BaSO4 (Pnma, #62) was studied in r²SCANh, where its calculated lowest direct bandgap equals 8.04 eV. Within G0W0 from r²SCAN, Zn2MoO7Se (P21, #4) (structure relaxed at the r²SCAN level) is found to have a calculated lowest direct bandgap of 6.25 eV. Within r²SCAN0, NH4Cl (P-43m, #215) is found to have a calculated lowest direct bandgap of 7.60 eV. In the lab, EuKGeS4 (P21) shows a band gap of 1.71 eV. EuKGeS4 (P21, #4) was studied in r²SCANh, where its calculated lowest direct bandgap equals 0.59 eV. In experiments on Tl2Te3 (C2/c), the band gap is 0.7 eV (single crystal, conductivity and Hall effect). Tl2Te3 (thallium telluride) (Cc, #9) (r2SCAN+rVV10 optimized structure) was studied in G0W0 from HSE06, where its calculated lowest direct bandgap equals 1.23 eV. In the lab, LiNiPO4 (Pnma) shows an optical gap of 5.1 eV (powder, main absorption edge in diffuse reflectance). Within DFT-r2SCAN, LiNiPO4 (Pnma) is found to have a calculated lowest direct bandgap of 3.03 eV. Experimentally, InPS4 (I-4) has a band gap of 3.44 eV. Within G0W0 from r²SCAN, InPS4 (I-4, #82) (structure relaxed at the r²SCAN level) is found to have a calculated lowest direct bandgap of 4.12 eV. Within B3LYP, CsH2PO4 (P21/m) is found to have a calculated lowest direct bandgap of 7.10 eV. InNbO4 (P2/c) was studied in r²SCANh, where its calculated lowest direct bandgap equals 4.79 eV. Experiment gives Sc2Cu2Sr3O5S2 (I4/mmm) a band gap of 3.11 eV (powder, diffuse reflectance). Within DFT-r2SCAN, Sc2Cu2Sr3O5S2 (I4/mmm, #139) is found to have a calculated lowest direct bandgap of 2.26 eV. Experimentally, SrTe (Fm-3m) has a smallest direct gap of 3.6 eV (optical spectroscopy). Within PBE0, rock-salt SrTe (Fm-3m, #225) (r2SCAN+rVV10 optimized structure) is found to have a calculated lowest direct bandgap of 3.94 eV. BaAg2SnS4 (barium silver tin sulfide) (I222, #23) was studied in r²SCANh, where its calculated lowest direct bandgap equals 1.98 eV. Within B3LYP, Sb2O5 (C2/c, #15) is found to have a calculated lowest direct bandgap of 2.40 eV. CaV2O6 (calcium vanadium oxide) (C2/m, #12) was studied in optB86b-vdW, where its calculated lowest direct bandgap equals 2.75 eV. Experimentally, SnAg8Se6 (Pmn21) has a band gap of 0.82 eV. Within r²SCAN+D3, orthorhombic SnAg8Se6 (remark: it relaxed far from the starting structure) is found to have a calculated lowest direct bandgap of 0.42 eV. CaMg2Bi2 intermetallic (P-3m1, #164) (r2SCAN+rVV10 optimized structure) was studied in mTASK, where its calculated lowest direct bandgap equals 2.37 eV.